{"formula": "YTaO4", "sg": "Cmc21", "xc": "DFT (PBEsol)", "remark": "without LO-TO splitting", "top zone-centre optical mode [cm-1]": 884, "expt.": "YTaO4 (C2/c): highest zone-centre phonon 825 cm⁻¹ (powder, Raman at room temperature)"}
{"formula": "Na2ZnCl4", "sg": "Cmmm", "xc": "LAK", "V/N [Å³ per atom]": 23}
{"formula": "RhIn2", "sg": "Fm-3m", "xc": "DFT (PBEsol)", "E_form [eV per atom]": -0.3}
{"formula": "LaIrZn", "sg": "P-6m2", "case": "+2.4% [1-100] uniaxial strain, lateral dimensions fixed", "xc": "DFT (r2SCAN)", "lowest optical phonon frequency at Γ (imaginary shown as negative) [cm-1]": 60.37}
{"formula": "PtSnS", "sg": "Pca21", "xc": "DFT (PBEsol)", "remark": "without LO-TO splitting", "top zone-centre optical mode [cm-1]": 328}
{"formula": "SnTe3", "sg": "P4/mmm", "xc": "SCAN", "remark": "doubtful", "density of states within about 0.2 eV of the Fermi energy [states/eV per atom]": 0.497, "mean magnitude of the group velocity on the Fermi surface [10⁵ m/s]": 9.717}
{"formula": "Sc2AlGaN4", "sg": "C2/m", "xc": "hybrid DFT (HSE06)", "bulk modulus [GPa]": 236}
{"formula": "BaCa8AsP5", "sg": "P1", "xc": "DFT (PBEsol)", "ρ [g/cm3]": 2.777, "avg. NN distance r_NN [Å]": 2.856, "lattice parameter a [Å]": 8.114, "unit-cell parameter b [Å]": 8.118, "c-axis length [Å]": 8.585, "average distance between As and its 7 nearest neighbours [Å]": 3.041}
{"formula": "Hg2SnPbP4", "sg": "I-4", "xc": "DFT (PBEsol)", "single-crystal elastic constant C44 [GPa]": 37.44, "Voigt-Reuss-Hill Poisson ratio ν_VRH": 0.308, "longitudinal wave speed c_L in a polycrystal [km s⁻¹]": 3.788, "polycrystalline transverse sound velocity [km s⁻¹]": 1.997, "Debye temperature derived from elastic moduli [K]": 225.1}
{"formula": "LaPt2CuSi2", "sg": "P-3m1", "xc": "DFT (PBEsol)", "bulk resistivity × MFP, c direction [10⁻¹⁶ Ω m²]": 18.69}
{"formula": "CaC2", "sg": "P42/mnm", "xc": "DFT (r2SCAN)", "theoretical band gap E_g [eV]": 2.2}
{"formula": "ordered In0.2Ga0.8P", "sg": "Imm2", "xc": "PET-MAD-S 1.6+D3(BJ) (machine-learned potential)", "bulk modulus [GPa]": 78}
{"formula": "LiScNiSn", "sg": "F-43m", "xc": "rVV10", "remark": "without LO-TO splitting", "top zone-centre optical mode [cm-1]": 388}
{"formula": "Hf2Ge", "sg": "I4/mcm", "case": "under biaxial strain of -1% in the (001) plane", "xc": "hybrid DFT (HSE06)", "V/N [Å³ per atom]": 19}
{"formula": "TiAgZn2", "sg": "Fm-3m", "case": "cell parameters taken from ZrAgZn2", "xc": "PBEsol+SOC", "remark": "without LO-TO splitting", "top zone-centre optical mode [cm-1]": 204}
{"formula": "Zn6S5Se", "sg": "P31m", "xc": "DFT (r2SCAN)", "ρ [g/cm3]": 4.351, "avg. NN distance r_NN [Å]": 2.342, "lattice parameter a [Å]": 6.647, "c-axis length [Å]": 6.298, "avg. NN distance at the Zn site (4 neighbors) [Å]": 2.355}